Simulation summary

1. ordered BeS0.5Se0.5 (#115), under uniaxial strain of +1.6% in the [110] direction: DFT-HSE06 calculated band gap 3.43 eV
2. AlSiP (#156), under uniaxial strain of -4.5% in the [0001] direction: HLE17 calculated band gap 1.78 eV
3. CaPdNiP2 (#22): DFT-HSE06 calculated band gap 0.00 eV
4. TiGeSn2S4Se4 (P1): HSE06+D3(BJ) calculated band gap 0.91 eV
5. AcAg2BS4 (#23), -3.6% [100] uniaxial strain, lateral dimensions fixed: DFT-r2SCAN calculated band gap 0.90 eV
6. Cu2HgSnS4 (I-42m), +1% uniaxial strain along [110]: optB88-vdW calculated band gap 0.00 eV [expt.: unstrained Cu2HgSnS4 (I-42m): band gap = 0.9 eV (powder, diffuse reflectance)]
7. SbInO3 (#62): HSE12 calculated band gap 3.27 eV
8. CaLaAgSe3 (P21/m), on the lattice of CaLaAgTe3: DFT-r2SCAN calculated band gap 1.64 eV
9. ZnMg3S3Se (#160), +1.5% (11-20) biaxial strain: DFT-HSE06 calculated band gap 3.13 eV
10. cubic trisodium antimonide: revM06 calculated band gap 2.68 eV [expt.: Na3Sb (α, P63/mmc): band gap = 1.1 eV]
11. BaCdGa3 (#119): r2SCAN+rVV10 calculated band gap 0.00 eV
12. Bi2Sb2SSeTe4 (#8), under uniaxial strain of -2% in the [001] direction: rVV10 calculated band gap 0.30 eV
13. Ba3Lu2S6 (#139): DFT (LDA) calculated band gap 1.33 eV
14. Cs2KLa3Te6 (#12), fixed Cs2KAc3Te6 cell: DFT-HSE06 calculated band gap 2.44 eV
15. cesium bisulfide (#11): DFT-r2SCAN calculated band gap 3.66 eV
16. LiAgP2 (#12): sX-LDA calculated band gap 0.25 eV
17. ZrRhCo4 (#216): PBEsol+DMFT calculated band gap 0.00 eV
18. BaHfBi2 (R-3m), +2% biaxial strain in the (0001) plane: DFT-HSE06 calculated band gap 0.00 eV
19. KCsS (P63/mmc): DFT-PBEsol calculated band gap 1.76 eV
20. NaSr2InI4Br2 (P1): DFT-HSE06 calculated band gap 3.98 eV
21. ZrNiSi4 (R-3m), on the lattice of TiNiSi4: DFT-PBEsol calculated band gap 0.00 eV
22. LuScCu4O8 (#82): HISS calculated band gap 0.00 eV
23. Y3PdAg2 (#123), fixed Sc3PdAg2 cell: DFT-PBEsol calculated band gap 0.00 eV
24. NaBVO4 (#82): PBEsol+SOC calculated band gap 0.00 eV
25. LaYO2BrI (Imm2): DD-r2SCANH calculated band gap 5.56 eV
26. ordered GeS0.75Te0.25 (#12): HSE03 calculated band gap 0.38 eV
27. Ba2Ag5LaSe5S (#8), +1% biaxial (010) strain at constant perpendicular cell length: DFT-HSE06 calculated band gap 2.02 eV
28. CaAg2La (#71): DFT-PBEsol calculated band gap 0.00 eV
29. RbAcSeTe (#160), fixed KAcSeTe cell: HSE03 calculated band gap 2.52 eV
30. ordered In0.6Ga0.4As (#44): DFT-r2SCAN calculated band gap 0.27 eV
31. Lu2C3N6 (#167): rev-vdW-DF2 calculated band gap 3.96 eV
32. HgZnTe2 (I-42d), at 4.5 GPa: DFT-HSE06 calculated band gap 1.28 eV